SnPb<sub>2</sub>S<sub>2</sub>Te (#164) | SCAN | cell volume per atom 28.2 Å3/atom
Mo<sub>2</sub>ZrN<sub>3</sub> (#187) | DFT-r2SCAN | cell volume per atom 10.6 Å3/atom
Ca2Rh3As (R-3m) | BLYP | cell volume per atom 19.0 Å3/atom
AgNa<sub>4</sub>Cl<sub>5</sub> (#166) | DFT-r2SCAN | cell volume per atom 21.9 Å3/atom
TaPt2 (I4/mmm) | DFT-r2SCAN | cell volume per atom 16.2 Å3/atom; vs experiment: TaPt2 (Cmcm): volume 15.90 Å³/atom (diffraction)
ZnAgAu<sub>2</sub> (#123), 4 GPa | DFT-HSE06 | cell volume per atom 16.2 Å3/atom
ScTaO<sub>4</sub> (scandium orthotantalate) (#65) | SG4 | cell volume per atom 11.8 Å3/atom
wurtzite cadmium monosulfide | DFT-PBEsol | cell volume per atom 24.7 Å3/atom; vs experiment: volume 25.12 Å³/atom (diffraction)